Computed values

According to r2SCAN+U, monoclinic MgFeSi2O6 in C2/c, No. 15 has an elastic constant (C11) of 205 GPa, an elastic constant (C12) of 91.8 GPa, an elastic constant (C13) of 95.9 GPa, an elastic constant (C22) of 162 GPa, an elastic constant (C23) of 79.1 GPa and an elastic constant (C33) of 221 GPa.
At the DFT-r2SCAN level, tetragonal PrPt3B in P4mm, No. 99 shows a states at the Fermi level per eV per atom of its element (Pr 5d) of 0.18, a states at the Fermi level per eV per atom of its element (Pt 5d) of 0.051 and a states at the Fermi level per eV per atom of its element (B 2p) of 0.086.
According to DFT-r2SCAN, GdCu2O4 in C2/c has a mean electron mass of 1.10 electron masses.
At the DFT-r2SCAN level, rhombohedral ZrPd4Al3 in R-3m, No. 166 shows a mean Bader basin volume (Zr) of 14.0 Å³, a mean Bader basin volume (Pd) of 22.3 Å³ and a mean Bader basin volume (Al) of 7.2 Å³.
At the DFT-r2SCAN level, Ag3Au3Sn2 in C2/m shows an energy of formation of 0.00 eV per atom.
According to r2SCAN+U, monoclinic Ra3Y2Cu2PtO10 in C2/m, No. 12 (remark: One compound that might be among its lowest competing phases, Ra14Y7Cu20O42 (structure by analogy, space group P1, with 83 atoms in its primitive cell), went uncalculated, so the energy above the hull may be too low) has an energy above hull of 0.0 meV/atom.
At the r2SCAN+rVV10 shifted to the HSE06 gap level, orthorhombic Sr2InSbSe5 in Cmc2_1, No. 36 shows a refractive index at 589 nm (along a) of 3.60, a refractive index at 589 nm (along b) of 3.10 and a refractive index at 589 nm (along c) of 3.63.
According to DFT-r2SCAN, triclinic La2S6O21 in P-1, No. 2 has an energy above hull of 0.0 meV/atom, a cohesive energy of 4.83 eV/atom and a density of 3.25 g/cm³.
At the DFT-r2SCAN level, hexagonal SmRh3Si2 in P6/mmm, No. 191 shows a nearest neighbours (Rh–Si) of 2.42 Å and a nearest neighbours (Sm–Si) of 3.20 Å.
According to DFT-r2SCAN, cubic AgIr2S4 in Fd-3m, No. 227 has a plasma frequency of 2.09 eV, a rms Fermi velocity of 2.03 ×10⁵ m/s and a resistivity times mean free path of 24.2 ×10⁻¹⁶ Ω m².
At the DFT-r2SCAN level, hexagonal MgHf2Zn6 in P6/mmm, No. 191 shows a plasma frequency of 4.08 eV, a rms Fermi velocity of 5.73 ×10⁵ m/s, a resistivity times mean free path of 18.4 ×10⁻¹⁶ Ω m², a lowest plasma frequency of 3.41 eV, a highest plasma frequency of 5.15 eV and a resistivity times mean free path along best axis of 11.1 ×10⁻¹⁶ Ω m².
At the r2SCAN+rVV10 level, monoclinic Sn3O4 in P2_1/c, No. 14 shows a bulk modulus of 42 GPa.
According to r2SCAN+U, trigonal BiCoPtO6 in P-31c, No. 163 has a mean Bader charge (Bi) of 2.39 e, a mean Bader charge (Co) of 1.57 e, a mean Bader charge (Pt) of 1.79 e and a mean Bader charge (O) of -0.96 e.
At the DFT-r2SCAN level, orthorhombic Nb12InSb3 in Pmmm, No. 47 shows an absorption of a small sphere in water (400 to 700 nm) of 10 μm²/μm³ and an absorption of a small sphere in water (700 to 1350 nm) of 3.9 μm²/μm³.
According to DFT-r2SCAN, monoclinic Rb3Cu8S6 in C2/m, No. 12 has a volume of 19.2 Å³ per atom. In experiments on it, the volume is 19.62 Å³/atom (diffraction).
At the r2SCAN+rVV10 level, Sr8Bi3AsI4 in R-3m shows a mean Bader charge (Sr) of 1.43 e, a mean Bader charge (Bi) of -1.96 e, a mean Bader charge (As) of -2.06 e and a mean Bader charge (I) of -0.88 e.
According to r2SCAN+U, Sr2NiIrO6 in Fm-3m has a field gradient Vzz (Sr) of 0.188 ×10²¹ V/m², a field gradient's asymmetry (Sr) of 0.00, a quadrupole coupling size (Sr) of 1.38 MHz, a highest NQR line (Sr) of 0.231 MHz, a field gradient Vzz (Ni) of -0.145 ×10²¹ V/m² and a field gradient's asymmetry (Ni) of 0.00.
At the DFT-r2SCAN level, cubic TiFeZn4 in F-43m, No. 216 shows a states at the Fermi level of 0.38 per eV per atom.
At the r2SCAN+rVV10 level, triclinic C13H10AgF3N4O3S in P-1, No. 2 shows a field gradient Vzz (Ag) of -22.7 ×10²¹ V/m², a field gradient's asymmetry (Ag) of 0.49, a field gradient Vzz (S) of 2.86 ×10²¹ V/m², a field gradient's asymmetry (S) of 0.21, a quadrupole coupling size (S) of 4.79 MHz and a highest NQR line (S) of 2.42 MHz.
At the r2SCAN+rVV10 level, Y6InSi2Te3 in C2/m shows an interband ε2 (0.5 eV) of 29, an interband ε2 (0.75 eV) of 20, an interband ε2 (1 eV) of 17, an interband ε2 (1.25 eV) of 15, an interband ε2 (1.5 eV) of 12 and an interband ε2 (2 eV) of 9.4.
At the DFT-r2SCAN level, tetragonal Zr5Au4Al in P4/mmm, No. 123 shows a shear modulus of 38.5 GPa, a Young's modulus of 104 GPa, a Poisson ratio of 0.36, a density of 10.8 g/cm³, a hydrostatic bulk modulus of 116 GPa and a universal anisotropy index of 2.5.
According to r2SCAN+rVV10, tetragonal Cs2KTaPo4 in I-42m, No. 121 has a cohesive energy of 3.29 eV/atom, a density of 5.99 g/cm³ and a formation energy with spin-orbit coupling of -0.648 eV/atom.
At the DFT-r2SCAN level, Pd8Sb2As in C2/m shows a colour CIELAB (L*) of 77, a colour CIELAB (a*) of 1, a colour CIELAB (b*) of 6 and a colour CIELAB (C*) of 6.
According to DFT-r2SCAN, orthorhombic Sr2PdSi3 in Fmmm, No. 69 has a plasma frequency of 2.99 eV, a rms Fermi velocity of 4.69 ×10⁵ m/s, a resistivity times mean free path of 27.6 ×10⁻¹⁶ Ω m², a lowest plasma frequency of 1.70 eV, a highest plasma frequency of 3.61 eV and a resistivity times mean free path along best axis of 19.9 ×10⁻¹⁶ Ω m².